How well do first-principles methods describe C5H13NO7 (P21)?

Volume
- calculated, r2SCAN+rVV10: 8 Å³/atom
- expt.: 8.33 Å³/atom (120 K, diffraction)